With HSE06, we obtain for MgPoF6 (space group R-3) a theoretical band-gap energy of 6.7 eV.
With PBE, we obtain for Pt3Nb (space group I4/mmm) a crystallographic density D_x of 17.67 g/cm3, an energy relative to competing phases of 15 meV per atom, a cohesive energy E_c of 6.56 eV/atom and an electronic density of states at the Fermi level N(E_F) of 0.54 per eV per atom.
With anisotropic Eliashberg theory in PBEsol, we obtain for CoLiSi (space group P4/nmm) a superconducting transition temperature from anisotropic Eliashberg theory of 0.0 K.
With PBE, we obtain for IrCo2 (space group Pnma) a net spin moment of 1.1 μ_B/atom.
Calculations on RhLaKH6 (space group Pmmm) with r²SCAN+rVV10 yield an enthalpy of formation of -0.5 eV/atom.
Calculations on ThGeSe (space group I4/mmm) with PBEsol yield a superconducting coherence length in the clean limit of 5188 nm, a λ⟨ω²⟩ of 59 meV², a defect-free London length λ_L of 58 nm and a logarithmic average phonon frequency ω_log of 9.9 meV.
Calculations on RhTlTe2 (space group P-3m1) with r2SCAN yield an electron-phonon resistivity at 300 K of 64 μΩ-cm.
Calculations on CuLiS (space group Cmcm) with r²SCAN+rVV10 yield a net spin moment of 0.0 μ_B/atom.
Calculations on cesium phosphate (space group Imm2) (gap: HSE06, wavelength: 589, thickness: 500) with r²SCAN with independent particles and HSE06's gap, at long wavelengths yield a static refractive index in the independent-particle approximation of 1.65 and a long-wavelength birefringence in the independent-particle approximation of 0.014.
Calculations on SnMgAg2S4 (space group P2/m) with r²SCAN+rVV10 yield a net spin moment of 0.0 μ_B/atom.
Calculations on skutterudite Ru4YP12 with PBEsol, Reuss's bound at 300 K yield a Reuss-averaged bulk modulus at 300 K (PBEsol) of 173.8 GPa. Experiment gives Ru4YP12 (Im-3) a bulk modulus of 183 GPa (powder, high-pressure synchrotron X-ray diffraction).
Calculations on RhBa3N3 (space group P6_3/m) with r²SCAN+rVV10 yield a crystallographic density D_x of 5.94 g/cm3, an energy relative to competing phases of 53 meV per atom, a cohesive energy E_c of 4.44 eV/atom and an electronic density of states at the Fermi level N(E_F) of 0.47 per eV per atom.